First-principles data

Within DFT-LDA, CaRuFeP2 [I-4m2] (constrained to the SrRuFeP2 lattice) is found to have a density of states N(E) averaged over approximately EF ± 0.2 eV of 0.489 states/eV per atom. antiperovskite Co4N was studied in DFT-LDA, where its density of states N(E) averaged over approximately EF ± 0.2 eV equals 1.398 states/eV per atom, its degree of spin polarisation around EF equals -70.82 %, its maximum local spin moment equals 1.849 μ_B, its magnetocrystalline anisotropy energy (positive for an easy axis) equals 0.000 meV/atom, its uniaxial magnetocrystalline anisotropy constant Ku (positive for easy axis) equals 0.000 MJ/m³ and its orbital moment m_orb of the most strongly magnetic element equals 0.072 μ_B. Experimentally, Co4N (Pm-3m) has an ordered moment of 1.75 μB (film, for Co, 17 K, polarised neutron reflectivity at 0.5 T). ZnSe [P6_3/mmc] was studied in r2SCAN meta-GGA (remark: doubtful: it includes the strain energy of another functional's geometry), where its relative total energy (R-3m phase taken as zero) equals 194.4 meV/atom. Within EAM (force field), WTaCo8Al2 [P3m1] (remark: without LO-TO splitting) is found to have a highest phonon wavenumber at q = 0 (without LO–TO splitting) of 401 cm-1.